DFT results

Compound, Symmetry, Case, experiment, Theory, Remark, Result
PbSi5C5Sn, P3m1, at 2 GPa, -, vdW-DF-C09, doubtful, density of states within about 0.4 eV of the Fermi level 0.130 states/eV per atom
BiGaNi₃, "P6̄m2, #187", -, -, DFT (PBE), -, computed band gap 0.00 eV
O₃W, "Pm3̄m, #221", -, -, AM05, -, shear modulus (Hill average) 130.9 GPa; Young's modulus (Hill average) 333.6 GPa; elastic constant C11 644.3 GPa; elastic constant C12 46.22 GPa; elastic constant C44 69.66 GPa
N₂TaTi, "P4/mmm, #123", "+2.4% biaxial strain parallel to (001), zero out-of-plane strain", -, revPBE, without LO-TO splitting, highest zone-center phonon 499 cm-1
Al₃CuNi, "P3m1, #156", -, -, DFT (PBEsol), -, density 4.833 g/cm³; mean distance to the nearest neighbour 2.425 Å; lattice constant a 4.062 Å; lattice constant c 4.885 Å; mean distance from the Ni site to its 11 nearest neighbours 2.546 Å
ordered Hf₀.₂₅Ti₀.₇₅O₂, "Cm, #8", biaxially strained by +1.2% in the (001) plane, -, DFT (PBE), -, electron effective mass 0.71 m_e
Ag₂Au₃In₂Sn₂, "Imm2, #44", biaxially strained by -2.25% in the (100) plane, -, SevenNet-0 (machine-learned potential), -, "energy relative to the unstrained cell 2.597 meV/atom; mean in-plane stress, positive in tension -0.832 GPa"
CaMgW2Se8, I-4, -, -, AM05, doubtful: it includes the strain energy of another functional's geometry, formation energy -0.43 eV/atom
Cd2MnZnTe4, Cm, -, -, MACE-MPA-0 (machine-learned potential), -, shear modulus (Hill average) 13.80 GPa; Young's modulus (Hill average) 36.90 GPa; Poisson's ratio (Hill average) 0.337; longitudinal speed of sound in a polycrystal 3.279 km/s; transverse speed of sound in a polycrystal 1.627 km/s; elastic Debye temperature 167.7 K
ordered W₀.₅Mo₀.₅Te₂, "P6̄m2, #187", shear strain of +2.4% between the [11̄00] and [0001] directions, -, GLLB-SC, -, computed smallest direct gap 1.228 eV
TiW, "Pm3̄m, #221", biaxially strained by +1% in the (001) plane, -, revPBE, -, density of states within about 0.2 eV of the Fermi level 1.634 states/eV per atom; mean Fermi velocity 4.504 10⁵ m/s
BN, "Fmm2, #42", [010] axis strained uniaxially by +2%, "BN (hexagonal (layered), P63/mmc): smallest direct gap 6.42 eV (film, 300 K, photocurrent excitation spectroscopy)", GFN1-xTB (tight binding), -, computed smallest direct gap 3.874 eV
Hf3ZrO8, P-42m, -1.2% biaxial strain in the (001) plane, -, DFT (r2SCAN), -, volume 10.8 Å³/atom
ordered K₀.₅Li₀.₅NbO₃, "R3, #146", at the lattice parameters of LiAgNb₂O₆, -, WC, doubtful, hole mass (harmonic mean over directions) 5.518 m_e
BiTe₃, "R3m, #160", -, -, DFT (PBEsol), -, formation energy 0.03 eV/atom
Hg₂O₅PbSn, "P3m1, #156", -, -, DFT-LDA, -, density of states within about 0.2 eV of the Fermi level 0.174 states/eV per atom
ordered Cd₀.₅Zn₀.₅S₀.₅Se₀.₅, "P3m1, #156", "uniaxial [0001] strain of +3.6%, laterally clamped", -, DFT-LDA, without LO-TO splitting, highest zone-center phonon 261 cm-1
Al₂CoCu, "R3m, #160", "+3% biaxial strain parallel to (101̄0), zero out-of-plane strain", -, DFT (PBE), -, mean distance to the nearest neighbour 2.546 Å; shortest distance from Al to its first shell of neighbours 2.482 Å; longest distance from Al to its first shell of neighbours 2.963 Å
Na2VF6, C2/m, -, -, DFT (r2SCAN), -, hole mass (harmonic mean over directions) 7.408 m_e; largest spin moment on one atom 0.957 μB
TiSi4C5, R3m, -2% biaxial strain in the (0001) plane, -, DFT (PBEsol), -, lattice constant a 3.051 Å; lattice constant c 38.98 Å; density 3.491 g/cm³; mean distance to the nearest neighbour 1.879 Å; shortest distance from C to its first shell of neighbours 1.863 Å; longest distance from C to its first shell of neighbours 2.059 Å
CN₅Ti₆, "P2/m, #10", -, -, DFT (PBEsol), -, volume 9.4 Å³/atom
SnGeSi2O8, Pmmm, -, -, HSE06@PBE, -, computed band gap 3.88 eV
ζ-Nb₂O₅, -, -, -, DFT (r2SCAN), -, mean distance from the Nb site to its 6 nearest neighbours 2.012 Å
LaO₃Ti, "P3m1, #156", -, -, DFT (PBE), -, density 5.775 g/cm³; mean distance to the nearest neighbour 2.170 Å; lattice constant a 3.658 Å; lattice constant c 5.826 Å; mean distance from the Ti site to its 4 nearest neighbours 2.079 Å
GeO₆Si₂, "C222, #21", external pressure of 2.5 GPa, -, DFT (PBEsol), -, volume 14.4 Å³/atom
ordered SnS₁.₅Se₀.₅, "P3m1, #156", external pressure of 4 GPa, -, PBE0@PBE, -, computed band gap 1.77 eV
Br₂ClK₃, "P3m1, #156", "P3m1 site ordering, fraction of unlike pairs = 31%", -, PBE+D3(BJ), doubtful: it includes the strain energy of another functional's geometry, energy relative to the P-6m2 order with 38% unlike pairs 0.727 meV/atom
InGaAl2N4, P-42m, -, -, PET-OMat-S (machine-learned potential), -, volume 12.1 Å³/atom
Ge₁₁Si, "Cm, #8", -, -, DFT (PBE), -, volume 23.6 Å³/atom
wurtzite CSn, -, -, -, DFT (PBE), doubtful, static dielectric constant 14.0
CaNb₂O₆, "R3, #146", at the lattice parameters of PbNb₂O₆, -, RPBE, -, computed band gap 3.06 eV
Sb₂SnZn, "I4̄2d, #122", -, -, DFT (r2SCAN), without LO-TO splitting, highest zone-center phonon 200 cm-1